{"formula": "Sr₂CdWO₆", "sg": "#148", "xc": "HSE06", "calculated band gap [eV]": 4.8}
{"formula": "Tl₃MoCl₅", "sg": "#5", "xc": "r²SCAN", "mass per unit volume [g/cm^3]": 5.39, "energy above the lowest-energy combination of other phases [meV/atom]": 51, "crystal binding energy relative to isolated atoms [eV atom⁻¹]": 3.17}
{"formula": "LiSiP", "sg": "Cmcm", "xc": "LAK", "atomic volume [Å^3/atom]": 18}
{"formula": "LuPd₂Al", "sg": "#194", "xc": "r²SCAN", "mass per unit volume [g/cm^3]": 9.62, "energy above the lowest-energy combination of other phases [meV/atom]": 25, "crystal binding energy relative to isolated atoms [eV atom⁻¹]": 4.97, "Fermi-level density of states [per eV per atom]": 0.51}
{"formula": "TaVB₂", "sg": "#38", "xc": "PBE", "magnetization M [Bohr magnetons per atom]": 0.0}
{"formula": "MnO(OH)₂", "sg": "#12", "xc": "r²SCAN+U", "atomic volume [Å^3/atom]": 8}
{"formula": "KNi₂F₇", "sg": "#74", "xc": "r²SCAN+U", "mass per unit volume [g/cm^3]": 3.60, "energy above the lowest-energy combination of other phases [meV/atom]": 36}
{"formula": "MnBr₂", "sg": "#63", "xc": "r²SCAN+U+rVV10", "E_form [eV atom⁻¹]": -1.2, "experiment": "MnBr2 (P-3m1): formation enthalpy -379.4 kJ/mol (298 K)"}
{"formula": "Li2V7O9", "sg": "P-1", "xc": "r²SCAN", "remark": "the magnetic order is undecided", "magnetization M [Bohr magnetons per atom]": 0.1}
{"formula": "KAgS", "sg": "Cmcm", "xc": "PBE", "calculated band gap [eV]": 1.9}
{"formula": "Ba₂MnF₆", "sg": "#139", "xc": "HSE06", "calculated E_g^dir [eV]": 5.15, "mass per unit volume [g/cm^3]": 5.09}
{"formula": "CsLiMn₂Sb₂", "sg": "#107", "xc": "r²SCAN+rVV10", "E(lowest non-FM order) − E(FM) [meV per magnetic atom]": -321}
{"formula": "ZnBe₂N₂", "sg": "#166", "xc": "r²SCAN", "calculated E_g^dir [eV]": 2.05}
{"formula": "Ti₂VO₆", "sg": "#12", "xc": "r²SCAN+U+rVV10", "mass per unit volume [g/cm^3]": 4.20, "energy above the lowest-energy combination of other phases [meV/atom]": 50}
{"formula": "Fe3Co2Ni9P7", "sg": "P-6", "xc": "PBEsol", "atomic volume [Å^3/atom]": 11}
{"formula": "Mg₂TaPt₃", "sg": "#123", "xc": "r²SCAN", "E_form [eV atom⁻¹]": -0.8}
{"formula": "Rb₃FeO₃", "sg": "#11", "xc": "r²SCAN", "atomic volume [Å^3/atom]": 23}
{"formula": "TiOsP", "sg": "P-62m", "xc": "r²SCAN", "atomic volume [Å^3/atom]": 14}
{"formula": "Hg3(BO3)2", "sg": "C2/m", "xc": "PBEsol", "magnetization M [Bohr magnetons per atom]": 0.0}
{"formula": "BaAl₂O(BO₃)₂", "sg": "#8", "case": "spin-restricted", "xc": "r²SCAN", "atomic volume [Å^3/atom]": 15}
{"formula": "KCuMnS₃", "sg": "#63", "xc": "PBE", "highest magnetic moment on any atom [Bohr magnetons]": 2.97, "magnetic polarization J [T]": 0.00, "spin polarization ratio at the Fermi energy (absolute value) [%]": 0.0, "E(lowest non-FM order) − E(FM) [meV per magnetic atom]": -7}
{"formula": "O₂H₅I", "sg": "#8", "xc": "r²SCAN+rVV10", "magnetization M [Bohr magnetons per atom]": 0.0}
{"formula": "Cs₂Mn₃Te₄", "sg": "#72", "xc": "PBE", "E_form [eV atom⁻¹]": -0.6}
{"formula": "Ba₂PbHfO₆", "sg": "#225", "xc": "HSE06", "E_form [eV atom⁻¹]": -2.6}
{"formula": "CsLuHfO₄", "sg": "#11", "xc": "r²SCAN", "magnetization M [Bohr magnetons per atom]": 0.0}
{"formula": "ThAu₂", "sg": "#191", "xc": "PBE", "mass per unit volume [g/cm^3]": 15.08, "energy above the lowest-energy combination of other phases [meV/atom]": -53, "crystal binding energy relative to isolated atoms [eV atom⁻¹]": 4.86, "Fermi-level density of states [per eV per atom]": 0.56}
{"formula": "K₃Fe₈F₂₄", "sg": "#65", "xc": "r²SCAN+U+rVV10", "E_form [eV atom⁻¹]": -2.7}
{"formula": "Nb2FeCo3", "sg": "R-3m", "xc": "LDA", "mass per unit volume [g/cm^3]": 9.66, "Fermi-level density of states [per eV per atom]": 1.47}
{"formula": "cubic AlF₃", "xc": "r²SCAN", "mass per unit volume [g/cm^3]": 3.00, "energy above the lowest-energy combination of other phases [meV/atom]": 10, "crystal binding energy relative to isolated atoms [eV atom⁻¹]": 5.42, "experiment": "AlF3 (R-3c): density 3.07 g/cm³ (288 to 298 K), cohesive energy 5.35 eV per atom (heats of formation)"}
{"formula": "LiBF4", "sg": "I41/a", "xc": "r²SCAN0", "atomic volume [Å^3/atom]": 11, "experiment": "LiBF4 (P3121): volume 12.67 Å³/atom (200 K, diffraction)"}
{"formula": "GeO₂", "sg": "#10", "xc": "r²SCAN+rVV10", "E_form [eV atom⁻¹]": -1.8, "experiment": "GeO2 (phase not stated): formation enthalpy -538 kJ/mol (298 K)"}
{"formula": "Ag2Ga3Cl13", "sg": "P1", "xc": "r²SCAN+rVV10", "atomic volume [Å^3/atom]": 27}